Computed values

* B20 AlPt (P213), (001) surface, 7.3 Å film: DFT-PBEsol electron work function 4.6 eV
* VSnS4 (P2/m), sheet, 2 layers: PBE+D3(BJ) average distance from each atom to its closest neighbor 2.392 Å, thickness t measured between outermost atomic centres 8.420 Å, mean spacing of neighbouring layers 5.507 Å
* trigonal Al3BiAsSb(11-20) slab (No. 156), t_film = 4.3 Å: DFT-HSE06 E_vac − E_CBM 3.4 eV
* ordered WSe1.5S0.5, substitutional As impurity at the S site (AsS) in a sheet, doped with 25% arsenic: DFT (LDA) (remark: doubtful) total magnetic moment per cell 0.000 Bohr magnetons, largest atomic spin magnetic moment 0.000 Bohr magnetons
* rhombohedral ordered In1.5Al0.5O3 (No. 146), substitutional Zn impurity at the Al site (ZnAl), 1 in every 4 substituted: DFT-PBE (remark: doubtful) total magnetic moment per cell 1 Bohr magnetons
* hexagonal CaAuAs (No. 194), neutral As monovacancy (VAs), 24-atom supercell: DFT-r2SCAN average displacement of first-nearest-neighbor atoms away from the defect site -0.173 Å, maximum displacement of a host atom from its unrelaxed position 0.173 Å
* tetragonal PtCd2Zn (No. 123): DFT-PBEsol lattice constant a 3.499 Å, unit cell dimension c 5.635 Å, crystallographic density Dx 11.68 g cm⁻³, average distance from each atom to its closest neighbor 2.806 Å, average distance from Cd to its 10 nearest neighbors 2.841 Å
* cubic LAO (No. 221): DFT-r2SCAN V/N 11 Å³/atom; vs experiment: volume = 11.08 Å³/atom (diffraction)
* chalcopyrite magnesium silicon arsenide, substitutional Sn impurity at the Si site (SnSi), 1 in every 8 substituted: DFT-r2SCAN lattice constant a 5.933 Å, unit cell dimension c 10.85 Å, average nearest-neighbor distance at the 4-coordinate dopant site 2.594 Å, ΔV_atom/V_atom 2.116 %
* Sc3SbAs2Se3Te6, 2D slab: PW91 (remark: doubtful) ionization potential (IP) 5.8 eV
* cubic aluminum nitride(1 1 0) slab (No. 216), t_film = 18.5 Å: PBE+D3(BJ) (remark: doubtful: it includes the strain energy of another functional's geometry) γ_surf 2.8 J/m2
* cotunnite-type lead(II) fluoride, substitutional Ga impurity at the Pb site (GaPb), 1 in every 8 substituted: DFT-PBEsol (remark: doubtful) energy of substitution 1.4 eV
* L12 TaCo3 (No. 221), neutral Co monovacancy (VCo), supercell of 32 atoms, under cobalt-rich conditions: DFT-PBEsol defect formation energy 2.4 eV
* tetragonal ordered Ge0.5Si0.5O2(1 0 0) slab (No. 113), t_film = 6.5 Å: DFT (LDA) theoretical Eg (direct) 3.235 eV
* hexagonal Ti3V2Si3 (No. 193): PET-MAD-S 1.6 (machine-learned potential) V/N 14 Å³/atom
* SbSeI (Pnma): PBE+D3(BJ) lattice constant a 8.617 Å, lattice parameter b 4.109 Å, unit cell dimension c 10.40 Å, crystallographic density Dx 5.910 g cm⁻³, average distance from each atom to its closest neighbor 2.816 Å, average distance from Se to its 3 nearest neighbors 2.746 Å; vs experiment: a = 8.698, b = 4.127, c = 10.412 Å (structure determination, on the paper's own axes), density = 5.88 g/cm³ (298 K, X-ray)
* Zn2SSe (P63mc), (10-10) surface, 16.8 Å film: PBE0@PBE theoretical Eg 3.4 eV
* beta-silicon nitride, substitutional In impurity at the Si site (InSi), 1 in every 12 substituted: PW91 (remark: doubtful: it includes the strain energy of another functional's geometry) energy of substitution 5.8 eV
* M-type LuTaO4 (C2/c): DFT-PBE theoretical largest energy gap near the Fermi level 4.053 eV, theoretical E_LUMO − E_HOMO 4.053 eV
* eta2-AlCu (C2/m), (100) surface, 4.0 Å film: SevenNet-0 (machine-learned potential) γ_surf 1.1 J/m2
* Cr2SbBr2I (Pmm2), sheet, 2 layers: DFT-r2SCAN (remark: doubtful) electronic density of states near the Fermi level (within about 0.2 eV) 0.430 states/eV per atom
* fluorite-type PtSn2(1 1 1) slab (No. 225), t_film = 15.1 Å: DFT-PBEsol electronic density of states near the Fermi level (within about 0.2 eV) 0.464 states/eV per atom
* SrAg2 (Imma), Hf substituting for Sr, 1 in 8: DFT-r2SCAN electronic density of states near the Fermi level (within about 0.4 eV) 0.505 states/eV per atom
* ZrPtS2Se2, I substituting for S (next to 1 Pt and 2 Zr) in a sheet, 8.33% I: DFT-PBE (remark: doubtful) ionization potential (IP) 5.5 eV